First-principles data

HSE06 gives the (100) surface of CrP2 in C2/m (10.6 Å film) (remark: doubtful: it includes the strain energy of another functional's geometry) a surface energy per unit area of 1.74 J m⁻². r2SCAN-L gives a neutral Ti monovacancy in Ti6PdSn in Pm-3, No. 200 (32-atom supercell) a N(E) within ~0.4 eV of EF of 1.304 states/eV per atom. r2SCAN gives Mg5Ag6Al in C2/m, No. 12 a lattice parameter a of 8.009 angstrom, a b-axis length of 13.94 angstrom and a unit-cell edge length c of 4.645 angstrom. r2SCAN+rVV10 predicts that the (110) surface of BaO6Br2 in C2/c, No. 15 (slab thickness = 12.3 Å) has a calculated band gap of 4.66 eV. PET-OMat-S (machine-learned potential) predicts that Cs4RbCuSb2 in R-3m, No. 166 has an elastic constant C44 of 1.48 GPa, a Poisson's ratio (Voigt–Reuss–Hill average) of 0.376, a longitudinal sound velocity vl (polycrystalline) of 1.978 km/s, a shear sound speed (polycrystalline) of 0.881 km/s and a Debye temperature from elastic constants of 82.86 K. r2SCAN+D4 gives a neutral Cu interstitial in LaAuO3 in P21/m (30-atom cell, from the pure elements) (remark: doubtful: it includes the strain energy of another functional's geometry) a formation enthalpy of 1.92 eV. HSE06 gives a neutral Zr monovacancy (3-fold site) in Zr3C2Sn in P6_3/mmc, No. 194 (supercell size: 36 atoms, reference: pure elements) (remark: doubtful: it includes the strain energy of another functional's geometry) a formation enthalpy of 5.30 eV. PBEsol gives an Al-on-Ga substitution in Ca4GaP in P4/mmm, No. 123 (12.5% Al substitution) a N(E) within ~0.4 eV of EF of 0.513 states/eV per atom. PBEsol gives a S-on-P substitution (site 1 of 3) in Ta5NbAs3P3 in P3m1, No. 156 (1/9 substitution) a N(E) within ~0.4 eV of EF of 0.190 states/eV per atom. Experiment gives Ag3AsS4 (Pmn21) a volume of 22.33 Å³/atom (diffraction). PET-MAD-S 1.6 (machine-learned potential) predicts that Ag3AsS4 in I-42m, No. 121 has a V/N of 22.8 Å3/atom. PBEsol gives the (101) surface of Co3PdNi2 in P4/mmm, No. 123 (slab thickness = 4.9 Å) a surface energy per unit area of 2.47 J m⁻². vdW-DF-C09 gives VW2GeSi5 in Fmm2, No. 42 a N(E) within ~0.2 eV of EF of 0.321 states/eV per atom. PET-MAD-S 1.6 (machine-learned potential) gives Cs4Mg2Pb2As3P in Fmm2 a highest Γ-point phonon frequency of the simulation cell of 230.8 cm-1 and a mixing enthalpy with respect to P-4m2 Cs2MgPbP2 and P-4m2 Cs2MgPbAs2 of -0.782 meV per atom. r2SCAN gives the (110) surface of Cs2TaF2Br4 in C2/m, No. 12 (slab thickness = 6.1 Å) a mean nearest-neighbour distance of 2.508 angstrom, a slab thickness between the outermost nuclei of 3.558 angstrom and a shortest interatomic distance d_min of 1.916 angstrom. r2SCAN gives a Cd-on-Sn substitution in 2H-SnS2 in P-3m1, No. 164 (1/9 substitution) (remark: doubtful: it includes the strain energy of another functional's geometry) an energy of substitution of 2.18 eV. PBEsol gives the (010) surface of InSbTe4 in C2/m, No. 12 (slab thickness = 8.6 Å) a N(E) within ~0.2 eV of EF of 0.518 states/eV per atom. sX-LDA predicts that Mg2GaSbN4 in Pmc21 has an electron band mass of 0.18 m0. PBEsol+DMFT predicts that CoAl2F9 in P-3m1, No. 164 has a largest local d moment surviving at long times in the paramagnet of 3.818 Bohr magnetons and a max. instantaneous d moment of 3.839 Bohr magnetons. r2SCAN predicts that a Fe-on-Co substitution (site 3 of 3) in Co3Ni5Cu2 in P3m1, No. 156 (16.7% Fe substitution) has a N(E) within ~0.4 eV of EF of 0.895 states/eV per atom, a spin polarization P close to the Fermi level of -67.89 %, a net μ_spin per cell of 19.03 Bohr magnetons and a largest single-site spin moment (m_max) of 2.840 Bohr magnetons. PET-OMat-S (machine-learned potential) predicts that Ni3Ge4 in C2/m, No. 12 has a formation energy from the elements of -0.25 eV per atom. r2SCAN+SOC predicts that a Sb-on-As substitution (site 2 of 2) in In8N3As5 in I-4m2, No. 119 (1/10 substitution) (remark: doubtful: it includes the strain energy of another functional's geometry) has an energy of substitution of 0.98 eV. r2SCAN predicts that Mg2Hg3Zn2SbTe6 in P1, No. 1 (distant pair) (remark: doubtful: the cells may differ in a second way, such as a distortion that only some of them made, so their differences needn't come from the stated change) has a pair binding energy (negative = bound) of 0.353 eV. HSE06 gives the (101) surface of Hf4SiP in P4/mcc, No. 124 (slab thickness = 8.1 Å) a calculated band gap of 0.00 eV. PBEsol predicts that a neutral Te monovacancy in Mg2CdTeO6 in R3, No. 146 (supercell size: 40 atoms, reference: pure elements) has a formation enthalpy of 13.23 eV. PBEsol gives the (010) surface of SrHOI in Pnma, No. 62 (slab thickness = 10.5 Å) a surface energy per unit area of 0.48 J m⁻². r2SCAN+rVV10 predicts that the (100) surface of Y3AsS2 in Immm, No. 71 (slab thickness = 5.9 Å) has a N(E) within ~0.2 eV of EF of 0.350 states/eV per atom. PBEsol gives KRuO3 in P2_1/c, No. 14 (remark: doubtful: the cell isn't fully relaxed) a largest single-site spin moment (m_max) of 0.110 Bohr magnetons. HSE06 gives the (001) surface of WCo8 in I4/mmm (5.2 Å film) a N(E) within ~0.2 eV of EF of 0.317 states/eV per atom, a spin polarization P close to the Fermi level of 30.42 % and a largest single-site spin moment (m_max) of 1.995 Bohr magnetons. r2SCAN+rVV10 predicts that a N-on-O substitution (3-fold site) in PdTeO3 in P2_1/m, No. 11 (1/18 substitution) has a lattice parameter a of 3.873 angstrom, a b-axis length of 6.253 angstrom, a unit-cell edge length c of 6.434 angstrom, a ⟨dNN⟩ (dopant site, 3-fold coordination) of 1.949 angstrom and a relative change in mean atomic volume of 0.353 %. PBEsol gives a K-on-Ba substitution in Ba2Mg17 in R-3m, No. 166 (1/4 substitution) an energy of substitution of 1.28 eV. HSE06 gives a (101) film of Sr2BiF2 (thickness ≈ 8 Å, indices referred to the ordered cell, Cl substituted for the outermost F) a calculated band gap of 0.00 eV. PET-OMAD-S (machine-learned potential) gives a Hg-on-Zn substitution in ordered Cd0.5Zn0.5S0.75Se0.25 in Amm2, No. 38 (1/8 substitution) an energy of substitution of 1.19 eV.